Calculated properties

According to DFT-PBEsol, Pb2CuWSe6 in I4/m has a density ρ of 8.179 g/cm^3, an average nearest-neighbor distance of 2.578 Å, an a-axis length of 6.399 Å, a lattice parameter c of 11.26 Å and an average distance from the Se site to the atoms in its nearest-neighbour shell of 2.454 Å.
According to PET-OMAD-S+D3(BJ) (machine-learned potential), W2Mo2S7Te in No. 156 has a bulk elastic modulus of 80 GPa.
According to PET-OMat-S (machine-learned potential), TlBiTe2 in No. 166 (remark: without LO-TO splitting) has a maximum zone-center phonon frequency (no LO-TO splitting) of 108 1/cm.
According to rSCAN, PbGe2SiO8 in No. 5 (remark: doubtful: it includes the strain energy of another functional's geometry) has a ΔEf of -1.8 eV/atom.
According to DFT-PBE, ZnSiN2 in No. 156 (+1% uniaxial strain along [0001]) has a calculated lowest direct bandgap of 0.587 eV.
According to DFT (LDA), ZnSnS2 in No. 99 has an average volume per atom of 21 Å^3/atom.
At the optB88-vdW level, ZrSSe in No. 156 shows a calculated band gap of 0.6 eV. Measurements on ZrSSe (alloy, P-3m1) find a band gap of 1.32 eV (optical absorption).
According to PET-OMAD-S (machine-learned potential), AgY2Ge2 in No. 127 (+1% biaxial strain in the (100) plane) has an E(ε) − E(0) of 1.455 meV per atom and a half-trace of the in-plane stress tensor (compression negative) of 1.101 GPa.